Calculated properties

Q: What does DFT (PBEsol) give for a neutral manganese vacancy (VMn) (4-fold site) in YMn₇O₁₂ (Im3̄, No. 204) (supercell size: 40 atoms) (remark: not the ground state)?
A: The density of states within about 0.4 eV of the Fermi level is 0.344 states/eV per atom, the spin polarisation near the Fermi level is 12.90 %, the net spin moment of the cell is 48.49 μB and the largest spin moment on one atom is 3.491 μB.

Task: estimate the AM05 result for a neutral silver antisite on the aluminum site (AgAl) in Ca₅Ag₂Al (Fmmm, No. 69) (vs. pure elements, 32 atoms/cell) (remark: doubtful: it includes the strain energy of another functional's geometry).
Answer: defect formation energy -0.16 eV

Task: estimate the HSE06 hybrid DFT result for AuCu₆Sn₅ (P6̄m2, No. 187).
Answer: density of states within about 0.4 eV of the Fermi level 0.298 states/eV per atom

Q: What does PET-OMAD-S (machine-learned potential) give for K₂CaSn₂S₄ (C2/m, No. 12)?
A: The volume is 30.1 Å³ per atom.

Task: estimate the optB88-vdW result for the Sn₂GeSi (100) surface (Ama2, No. 40) (H-terminated 8.5 Å slab).
Answer: electron affinity 3.86 eV

Task: estimate the MACE-MPA-0 (machine-learned potential) result for the Nb₈W₂Mo (100) surface (C2/m, No. 12) (t_film = 11.5 Å).
Answer: surface energy 2.88 J/m²

Task: estimate the PBEsol+DMFT result for D019 MoCo3 (P63/mmc).
Answer: largest lasting moment of a d shell in the paramagnet 0.255 μB and largest instantaneous moment of a d shell 1.770 μB

Q: What does DFT (PBEsol) give for the ScPdSi (112̄0) surface (P6̄m2, No. 187) (t_film = 6.3 Å) (remark: doubtful: the cells may differ in a second way, such as a distortion that only some of them made, so their differences needn't come from the stated change)?
A: The density of states within about 0.2 eV of the Fermi level is 0.559 states/eV per atom.

Task: estimate the HISS result for the LaInOSe₂ (110) surface (Aem2, No. 39) (t_film = 5.3 Å).
Answer: theoretical smallest direct gap 3.261 eV

Task: estimate the DFT-LDA result for a (001) slab of Ba₂CoN₂ (slab thickness of about 13 Å, indexed in the ordered cell, N atoms nearest the surface replaced with P).
Answer: net moment 0.29 μB per atom

Task: estimate the r²SCAN+D3(BJ) result for the ScZrIn (100) surface (I4mm, No. 107) (t_film = 4.9 Å).
Answer: density of states within about 0.2 eV of the Fermi level 1.292 states/eV per atom

Task: estimate the HSE06 hybrid DFT result for iodine at the sulfur position (IS) (next to 1 Ca and 3 Mo) in CaMo₆S₈ (R3̄, No. 148) (6.25% I substitution).
Answer: density of states within about 0.4 eV of the Fermi level 0.218 states/eV per atom

Q: What does N12 give for Pd₆SnTe₂ (Cm, No. 8)?
A: The density of states within about 0.4 eV of the Fermi level is 0.466 states/eV per atom.

Task: estimate the WC result for a neutral O vacancy (site 2 of 5) in Y3WO7 (C2221) (44-atom cell).
Answer: density of states within about 0.4 eV of the Fermi level 0.049 states/eV per atom

Q: What does TM give for the (010) surface of ReFeP (Pnma) (3.7 Å film) (remark: doubtful: it includes the strain energy of another functional's geometry)?
A: The surface energy is 2.83 J/m².

Q: What does DFT (PBEsol) give for cadmium at the lead position (CdPb) (14-fold site) in Li₈Pb₃ (C2/m, No. 12) (1 in every 9 substituted)?
A: The substitution energy is 0.48 eV.

Task: estimate the r2SCAN meta-GGA result for the PtPd₈As₂ (110) surface (C2/m, No. 12) (t_film = 7.7 Å).
Answer: work function 4.62 eV

Task: estimate the DFT (PBEsol) result for V substituting for Hf (site 1 of 4) in TiHf4NbC6 (P3m1) (1 in 16).
Answer: density of states within about 0.4 eV of the Fermi level 0.224 states/eV per atom

Q: What does PET-OMAD-S (machine-learned potential) give for ZrS₂ (Fd3̄m, No. 227)?
A: The bulk modulus is 43 GPa.
Measurements on ZrS2 (P-3m1) find a bulk modulus of 32.7 GPa (powder, synchrotron XRD without pressure medium).

Q: What does r2SCAN meta-GGA give for a neutral yttrium antisite on the gallium site (YGa) (site 3 of 3) in Y₄Ga₃Al (Pmm2, No. 25) (supercell size: 32 atoms)?
A: The density of states within about 0.4 eV of the Fermi level is 0.754 states/eV per atom.

Q: What does AM05 give for sulfur at the chlorine position (SCl) in Ba₄As₂ClI (P2/m, No. 10) (1 in every 4 substituted) (remark: doubtful: the run may have ended in a false, metastable or unconverged electronic or spin state)?
A: The net spin moment of the cell is 0.000 μB and the largest spin moment on one atom is 0.000 μB.

Task: estimate the BEEF-vdW result for the C14 TaV₂ (101̄0) surface (t_film = 8.7 Å).
Answer: work function 4.35 eV

Q: What does r2SCAN meta-GGA give for the (001) surface of Nb2W8Mo (C2/m) (13.7 Å film)?
A: The density of states within about 0.2 eV of the Fermi level is 0.694 states/eV per atom.

Q: What does DFT-LDA give for In₆Ga₂Bi (C2/m, No. 12) (remark: doubtful)?
A: The density of states within about 0.2 eV of the Fermi level is 0.426 states/eV per atom.